At the r2SCAN level, Zr2AuZn6 intermetallic in P-3m1 shows a volume of 16.3 Å³ per atom.
At the r2SCAN level, ZnCm2(SO4)2(TeO3)2 in P-1 shows a volume of 14.3 Å³ per atom.
According to r2SCAN, La5O4(SeO3)2Br3 in C2/m has a volume of 19.1 Å³ per atom.
At the r2SCAN level, Ca3Pt2Zn2P4 (calcium platinum zinc phosphide) in P-3m1 shows a volume of 19.6 Å³ per atom.
According to r2SCAN, AcGaIO6 in P312 has a volume of 14.5 Å³ per atom.
According to r2SCAN+rVV10, C16H16ClN3O4 in P-1 has a volume of 9.6 Å³ per atom.
At the r2SCAN level, ScCo intermetallic in Cmcm shows a volume of 17.1 Å³ per atom. In the lab, ScCo (Pm-3m) shows a volume of 15.55 Å³/atom (diffraction).
At the r2SCAN level, Ca6Pd2In in Immm shows a volume of 29.4 Å³ per atom.
At the r2SCAN+U level, RaLa3Ni2O8 (radium lanthanum nickel oxide) in Amm2 shows a volume of 13.9 Å³ per atom.
According to r2SCAN+rVV10, K3Cr2VTe6 (potassium chromium vanadium telluride) in C2/m has a volume of 29.1 Å³ per atom.
At the r2SCAN+U level, NiCoGeO4 in P4_122 shows a volume of 10.3 Å³ per atom.
According to r2SCAN, Pt7CuGe2 in I4/mmm has a volume of 15.8 Å³ per atom.